Formula  Space group  Theory  Result  measured
Ba2SrV2O8  R-3m  DFT-r2SCAN  V/N 15.2 A^3/atom  -
PtS2  P21/c  r2SCAN+D4  formation energy per atom -0.36 eV atom⁻¹  PtS2 (P-3m1): formation enthalpy -110 kJ/mol (298 K, thermochemical tables)
Li₂TlS₂  I4/mmm, No. 139  DFT-PBE  V/N 19.8 A^3/atom  -
silver sulfide iodide (Ag₃SI)  R3, No. 146  DFT-HSE06  calculated direct band gap 1.97 eV  Ag3SI (α, Im-3m): optical gap 1.47 eV (298 K, quenched, photoacoustic spectroscopy)